Calculated properties

Q: What does r2SCAN+U give for Fe2H3Mo2O10 (space group P-1, #2)?
A: The computed Eg is 1.20 eV.

Task: estimate the HSE06 result for pyrite-type P2Pt.
Answer: computed Eg 1.69 eV

Task: estimate the r2SCAN result for AgBaO5RuSr (space group Pmmm, #47).
Answer: computed Eg 0.39 eV

Task: estimate the HSEsol result for BaRaSe6Ti2 (space group Pmn2_1, #31).
Answer: computed Eg 0.23 eV

Task: estimate the r2SCAN result for CsNiCl3-type Br3CdCs.
Answer: computed Eg 3.59 eV
Experimentally, Br3CdCs (P63/mmc) has an optical gap of 4.1 eV (experimental value quoted from earlier work).

Task: estimate the HSE06 result for Al2CrSe4 (space group I4/m).
Answer: computed Eg 3.10 eV

Q: What does r2SCAN give for CuF3Rb (space group I4/mcm, #140)?
A: The computed Eg is 1.54 eV.

Q: What does r2SCAN+rVV10 give for ClP8 (space group C2/m, #12)?
A: The computed Eg is 0.51 eV.

Task: estimate the HSE06 result for B2Se2Te (space group Cmcm, #63).
Answer: computed Eg 1.47 eV

Task: estimate the r2SCAN result for AuF4Rb (space group Pm-3m, #221).
Answer: computed Eg 3.21 eV

Q: What does GW (G0W0 from r2SCAN) give for B2BaHfO6 (space group R-3m, #166) (start: r²SCAN)?
A: The computed Eg is 6.94 eV.

Q: What does PBE give for GaLiNi2 (space group I4/mmm, #139)?
A: The computed Eg is 0.00 eV.

Task: estimate the DD-r2SCANH with spin-orbit coupling result for CuSiB6 (space group Aea2).
Answer: computed Eg 1.63 eV

Task: estimate the HSE06 result for Br4Cs2Mg (space group Pnma, #62).
Answer: computed Eg 5.48 eV

Task: estimate the HSE06 result for AlBrS4Sb2 (space group C2/m, #12).
Answer: computed Eg 1.96 eV

Task: estimate the r2SCAN+rVV10 result for BaGeN2 (space group Cmce, #64).
Answer: computed Eg 2.70 eV

Task: estimate the PBE result for Li4O4Ti (space group Cmcm, #63).
Answer: computed Eg 4.65 eV

Task: estimate the DD-r2SCANH result for B2Li2S5 (space group Cmcm, #63).
Answer: computed Eg 4.48 eV

Q: What does HSE06 give for Bi3BrCl2Te3 (space group P6_3cm, #185)?
A: The computed Eg is 1.77 eV.

Task: estimate the optB86b-vdW result for AgBr2Cs (space group Cmcm, #63).
Answer: computed Eg 1.96 eV

Q: What does r2SCAN give for CsKAu2 (space group C2/c)?
A: The computed Eg is 1.48 eV.

Q: What does PBE give for F8PdRu (space group Imm2, #44)?
A: The computed Eg is 0.32 eV.

Q: What does r2SCAN give for BIr (space group I4_1md, #109)?
A: The computed Eg is 0.00 eV.

Q: What does r2SCAN give for CuN5Nb4 (space group P-6m2, #187)?
A: The computed Eg is 0.00 eV.